Simulation summary

1. rock-salt ytterbium monosulfide: rev-vdW-DF2 (remark: without LO-TO splitting) top zone-centre optical mode 230 cm⁻¹; vs lab value: zone-centre TO phonon = 199 cm⁻¹ (IR)
2. V2CAs MAX phase: PBE+U atomic volume 12.5 Å³ per atom
3. Mo [Im-3m]: AM05 net magnetization 0.00 μ_B/atom
4. AuRbI3 [C2/m, no. 12]: MS2 lattice constant a 13.667 Å, b-axis lattice constant 8.030 Å, lattice constant c 8.476 Å, ∠(a, c) 119.03 deg; vs lab value: a = 13.447, b = 7.873, c = 8.767 Å (single crystal, 200 K, single-crystal X-ray diffraction, on the paper's own axes)
5. iridium(IV) sulfide [Pnma, no. 62]: PET-MAD (a learned potential that was trained on r2SCAN), at its own relaxed structure and not DFT's heat of formation -0.51 eV per atom; vs lab value: formation enthalpy = -138 kJ/mol
6. thallium arsenic selenide [R3m, no. 160]: revTPSS atomic volume 28.6 Å³ per atom; vs lab value: volume = 28.50 Å³/atom (diffraction)
7. K2CaC2O6 [R-3m, no. 166]: BLYP, Reuss's bound, as under hydrostatic pressure K0 33 GPa; vs lab value: bulk modulus = 46.9 GPa (single crystal, 295 K, single-crystal and powder synchrotron XRD in a diamond anvil cell)
8. alpha-KLuW: B3LYP (remark: without LO-TO splitting) top zone-centre optical mode 945 cm⁻¹
9. pyrite-type nickel diselenide: rev-vdW-DF2 atomic volume 17.2 Å³ per atom; vs lab value: volume = 17.67 Å³/atom (diffraction)
10. L12 scandium trialuminide: GGA-PBEsol c33 190 GPa, c44 76.4 GPa, c66 76.4 GPa
11. stannite CZGSe: LAK theoretical band gap 0.17 eV; vs lab value: Cu2ZnGeSe4 (phase not stated): band gap = 1.6 eV (direct)
12. CdTbCsSe3 [Cmcm, no. 63]: HSE06 (remark: 4f levels left out) theoretical band gap 3.06 eV; vs lab value: band gap = 2.67 eV (single crystal, (010) face)
13. β1-trinickel silicide: vdW-DF3-opt2 net magnetization 0.00 μ_B/atom
14. Ir3Ge7-type molybdenum antimonide: r2SCAN+D3 atomic volume 21.9 Å³ per atom
15. Cu3Ba2O4Cl2 [I4/mmm, no. 139]: MS2 spin magnetic moment μS on the copper atom 0.68 μ_B; vs lab value: ordered moment = 0.61 μB (for Cu, the larger of two copper sites' nearly equal moments, at 5 K, by neutron diffraction, on a powder)
16. orthorhombic calcium chloride [Pnnm, no. 58]: GGA-PBEsol theoretical minimum direct band gap 5.35 eV; vs lab value: band gap = 10.5 eV (single crystal, XPS and quantum yield)
17. Lu5Si3 [P63/mcm, no. 193]: PBE+D3 atomic volume 21.6 Å³ per atom; vs lab value: volume = 22.35 Å³/atom (diffraction)
18. MoPt2-type VPt2 [Immm]: OFR2 spin magnetic moment μS on the vanadium atom 0.00 μ_B
19. zinc-blende GaN [F-43m]: HSEsol atomic volume 11.1 Å³ per atom; vs lab value: GaN (P63mc): volume = 11.52 Å³/atom (diffraction)
20. platinum diselenide [P-3m1, no. 164], based on the r2SCAN crystal structure: an optimally tuned hybrid with spin-orbit coupling theoretical band gap 0.79 eV; vs lab value: PtSe2 (1T, P-3m1): band gap = 0.62 eV (film, bilayer, scanning tunneling spectroscopy)
21. boron antimonide [F-43m, no. 216], based on the r2SCAN crystal structure: G0W0@r2SCAN theoretical minimum direct band gap 3.32 eV
22. defect chalcopyrite zinc gallium selenide [I-4, no. 82]: r²SCAN atomic volume 24.2 Å³ per atom
23. chalcopyrite cadmium tin arsenide: HSE06 heat of formation -0.19 eV per atom; vs lab value: formation enthalpy = -60.7 kJ/mol, or -0.157 eV/atom
24. AlB2-type uranium diboride: r²SCAN spin magnetic moment μS on the uranium atom 1.05 μ_B